* SrIn2O4 [P21/c, no. 14]: r2SCAN cell volume per atom 15.0 A^3/atom; vs measured: SrIn2O4 (Pnma): volume 13.10 Å³/atom (diffraction)
* SiSeS [P21/c, no. 14]: B3LYP cell volume per atom 47.1 A^3/atom
* MgCdZn2O4 [Pc, no. 7]: HSE06 cell volume per atom 12.9 A^3/atom
* Sc2Zr3Ge4 [Pnma]: r2SCAN cell volume per atom 19.8 A^3/atom
* TlTaSe3 [Pnma, no. 62]: HSE06+D3 cell volume per atom 24.3 A^3/atom
* GeSb4S4 [P-3m1, no. 164]: r2SCAN+D4 cell volume per atom 25.6 A^3/atom
* BaGa2SiSe6 [P1, no. 1]: r2SCAN+rVV10 cell volume per atom 26.2 A^3/atom
* Li4Sr2MgSi2N6 [C2/m]: r2SCAN cell volume per atom 11.7 A^3/atom
* Ho2IrCu [P21/m]: r2SCAN cell volume per atom 20.8 A^3/atom
* Nd2ZnSi3 [Imm2, no. 44]: r2SCAN cell volume per atom 20.6 A^3/atom
* ScTaN2 [P63/mmc, no. 194]: r2SCAN cell volume per atom 10.7 A^3/atom
* ThSiO4 [I41/amd]: HSE06 cell volume per atom 13.4 A^3/atom; vs measured: volume 13.39 Å³/atom (diffraction)
* α-VO(SO4) [P4/n]: r2SCAN+U cell volume per atom 11.4 A^3/atom; vs measured: volume 11.48 Å³/atom (diffraction)
* AgCdGaTe3 [Cc, no. 9]: r2SCAN+rVV10 cell volume per atom 31.6 A^3/atom
* Ce2NiRu3Si4 [P-4m2, no. 115]: r2SCAN cell volume per atom 16.8 A^3/atom
* Al8As7P [F-43m, no. 216]: r2SCAN+rVV10 cell volume per atom 22.4 A^3/atom